formula; space group; system; method; remark; result; expt.
HfTiSe4; Pc; (010) surface, 19.4 Å film; WC; -; ionization energy 5.69 eV; -
Pb5S4Se; C2/m; -; MACE-MPA-0 (machine-learned potential); -; enthalpy of formation -0.55 eV per atom; -
CdZnSSe; P3m1; (11-20) surface plane, film thickness 4.1 Å; PBEsol+D3(BJ); -; ionization energy 6.17 eV; -
SiGe; Imm2; (010) surface plane, 12.9 Å slab, dangling bonds saturated with H; HSE06 hybrid DFT; -; theoretical minimum vertical band gap 1.339 eV; -
cubic Laves phase ZrV2; -; Hf-for-Zr substitution, sublattice concentration 1/8; r2SCAN meta-GGA; -; electronic DOS in a window of about ±0.4 eV centered on the Fermi energy 1.901 states/eV per atom; -
Mo2S3Se; P3m1; neutral S self-interstitial, simulation box of 24 atoms; GFN1-xTB (tight binding); doubtful: it relaxed to a cell whose proportions differ from the given one's by over 8%; "theoretical largest energy gap near the Fermi level 0.457 eV; theoretical highest occupied to lowest unoccupied eigenvalue gap 0.457 eV"; Mo2S3Se (alloy, P63/mmc): optical gap 1.79 eV (1 layer, photoluminescence)
Bi2S3; R-3m; two-dimensional structure, 2-layer; PBE+D3(BJ); -; cleaving energy 0.35 J m-2; -
ferroelectric LiNbO3; R3c; neutral Li vacancy, 40-atom cell; AM05; -; "net spin magnetic moment per cell 1 μB; maximum local spin moment 0.117 μB"; -
C14 HfOs2; -; -; PW91; -; electronic DOS in a window of about ±0.4 eV centered on the Fermi energy 0.893 states/eV per atom; -
SnF4; I4/mmm; Al-for-Sn substitution, sublattice concentration 1/5; PBE+D3(BJ); -; "net spin magnetic moment per cell 1 μB; maximum local spin moment 0.241 μB"; -
Sn4S5Se3; P1; P-for-S substitution (site 5 of 5), sublattice concentration 1/10; PBE+D3(BJ); -; "lattice parameter a 3.752 Å; b-axis lattice constant 6.459 Å; cell length c 12.19 Å; mean dopant-site bond length (CN = 3) 2.623 Å; atomic volume change ΔΩ/Ω0 -1.421 %"; -
Ta2NbC3; P-62m; -; PW91; -; theoretical VBM–CBM gap 0.00 eV; -
FeNi2O4; Fd-3m; -; RPBE; doubtful: it includes the strain energy of another functional's geometry; enthalpy of formation -0.67 eV per atom; -
Hf2CN; R-3m; neutral vacancy on the Hf sublattice (next to 6 C), relative to the pure elements, supercell of 32 atoms; r2SCAN meta-GGA; doubtful: it includes the strain energy of another functional's geometry; formation energy E_f 7.29 eV; -
Mo2Se3Te; P3m1; vanadium-for-Mo substitution (next to 3 Se and 3 Te), sublattice concentration 1/8; PBE+D3(BJ); -; "theoretical largest energy gap near the Fermi level 0.379 eV; theoretical highest occupied to lowest unoccupied eigenvalue gap 0.000 eV"; Mo2Se3Te (alloy, P63/mmc): optical gap 1.42 eV (1 layer, photoluminescence peak)
TaWMoP3; Amm2; -; DFT (PBEsol); -; "lattice parameter a 3.214 Å; b-axis lattice constant 3.237 Å; cell length c 16.88 Å"; -
FeN; -; (110)-cut slab, approximately 9 Å thick, with Mn on the outermost Fe sites; r2SCAN meta-GGA; -; work function φ 5.27 eV; -
RuNiGeSi; Pm; -; DFT (PBE); -; enthalpy of formation -0.44 eV per atom; -
WMo2S6; -; two-dimensional structure; DFT (PBE); -; "lattice parameter a 5.518 Å; average nearest-neighbor distance 2.414 Å; separation of the outermost nuclei along the surface normal 3.130 Å; average distance between Mo and its 6 nearest neighbours 2.416 Å"; -
L10 AuAg; P4/mmm; (110) surface plane, film thickness 8.2 Å; DFT (PBE); -; specific surface energy 0.85 J m-2; -
Sn2GeSeTe2; P3m1; -; DFT-LDA; doubtful: the gap is so narrow that the bands may be inverted; mh* (harmonic average over directions) 0.136 m_0; -
Hf2SnSO5; -; sheet; DFT (PBEsol); -; "average nearest-neighbor distance 2.126 Å; separation of the outermost nuclei along the surface normal 2.663 Å; lattice parameter a 3.266 Å; b-axis lattice constant 16.99 Å; average distance between S and its 3 nearest neighbours 2.524 Å; average distance between O and its 3 nearest neighbours 2.099 Å"; -
Al3PAs2; P3m1; -; PET-MAD-S 1.6 (machine-learned potential); -; volume per atom 22.1 A^3/atom; -
Au3Cu3Sn2; Amm2; -; r2SCAN meta-GGA; -; electronic DOS in a window of about ±0.4 eV centered on the Fermi energy 0.274 states/eV per atom; -
NbTaTi2Si4; Pmmm; Ge substituting for Si (site 2 of 2), 1 in 16; revTPSS; -; electronic DOS in a window of about ±0.4 eV centered on the Fermi energy 0.499 states/eV per atom; -
BiSb5Te9; P1; neutral antisite Bi on the Sb sublattice (site 4 of 5), relative to the pure elements, supercell of 30 atoms; r2SCAN+D3(BJ); -; formation energy E_f -0.34 eV; -
CuSb4AlTe8; C2/m; two-dimensional structure, 1-layer-thick film; SevenNet-0 (machine-learned potential); doubtful: it includes the strain energy of another functional's geometry; enthalpy of formation -0.17 eV per atom; -
Cd3ZnTe4; P-43m; neutral vacancy on the Te sublattice, simulation box of 32 atoms; r2SCAN meta-GGA; -; "average outward displacement of the defect's nearest neighbors -0.370 Å; largest host-atom relaxation distance 0.779 Å"; -
YSc4AlInN7; Cm; -; DFT (PBE); -; mh* (harmonic average over directions) 0.460 m_0; -
ScInN2; C2/m; (010) surface plane, film thickness 8.0 Å; PET-MAD-S 1.6 (machine-learned potential); -; specific surface energy 2.43 J m-2; -
NaSbSSe; R3m; (11-20) surface, 4.1 Å film; HSE06@PBE; -; theoretical minimum vertical band gap 2.750 eV; -
Bi3SbS2TeSe3; Cm; two-dimensional structure, 1-layer-thick film; r2SCAN+D3(BJ); -; "average nearest-neighbor distance 2.815 Å; separation of the outermost nuclei along the surface normal 7.027 Å; lattice parameter a 4.104 Å; b-axis lattice constant 7.113 Å"; -